Calculated properties

Formula & Space group & Functional & Longitudinal speed of sound in a polycrystal [km/s] & Transverse speed of sound in a polycrystal [km/s] & Elastic Debye temperature [K] & experiment \\
\hline
In$_{2}$Ga$_{3}$AlAs$_{5}$P & P1 & PET-MAD-S 1.6+D3(BJ) (machine-learned potential) & 4.732 & 2.676 & 308.2 & - \\
ordered Al$_{0.2}$In$_{0.4}$Ga$_{0.4}$Sb & P1 & SevenNet-l3i5 (machine-learned potential) & 3.309 & 1.750 & 182.7 & - \\
ordered LaMg$_{0.25}$Zn$_{0.75}$ & Im-3m & DFT-PBE & 3.554 & 2.003 & 219.3 & - \\
RhCuAg$_{2}$ & Cmmm & DFT-PBEsol & 4.707 & 2.282 & 312.0 & - \\
Ge$_{7}$C & P-43m & MACE-MPA-0 (machine-learned potential) & 4.645 & 2.312 & 285.0 & - \\
ordered In$_{0.6}$Al$_{0.4}$As$_{0.8}$Sb$_{0.2}$ & Cm & DFT-PBEsol & 4.429 & 2.418 & 267.4 & - \\
zinc-blende CdSe & - & PET-OMat-S (machine-learned potential) & 3.506 & 1.712 & 184.4 & CdSe (P63mc): longitudinal speed of sound 3.86 km/s (300 K), transverse speed of sound 1.622 km/s (polycrystal, 295 K, ultrasonic pulse-echo), Debye temperature 181 K \\
ordered LiZnAs$_{0.25}$P$_{0.75}$ & P-43m & DFT (LDA) & 5.978 & 3.617 & 480.9 & - \\